We ran DFT-PBEsol on AgCu3O2 (Cmce, no. 64) (uniaxial strain ∥ [100]: +2%) and found that its V/N is 13.9 A^3/atom.

We ran PBE+D3 on ordered CaS0.5Se0.5 (P-6m2, no. 187) and found that its V/N is 29.7 A^3/atom.

When GeYGa3Te7 (P3m1, no. 156) is calculated with r²SCAN+rVV10, the V/N is 28.5 A^3/atom.

When Ta3SnS6 (P63/mcm) is calculated with CHGNet 0.3.0 (machine-learned potential), the V/N is 21.3 A^3/atom.

We ran DFT (LDA) on FeC2N2S2 (C2/m, no. 12) (remark: doubtful) and found that its V/N is 13.3 A^3/atom. Experiment gives it a volume of 16.92 Å³/atom (10 K, diffraction).

When InGaAlSb3 (Imm2, no. 44) (uniaxial strain ∥ [001]: -1%) is calculated with PBE+D3, the V/N is 31.6 A^3/atom.

When wurtzite carborundum (-0.75% biaxial strain parallel to (0001)) is calculated with DFT-r2SCAN, the V/N is 10.2 A^3/atom. Measurements on unstrained SiC (P63mc) find a volume of 10.34 Å³/atom (diffraction).

When ordered Sn0.5Ge0.5 (R-3m, no. 166) (uniaxial strain ∥ [11-20]: +1.5%) is calculated with PET-MAD-S 1.6 (machine-learned potential), the V/N is 29.2 A^3/atom.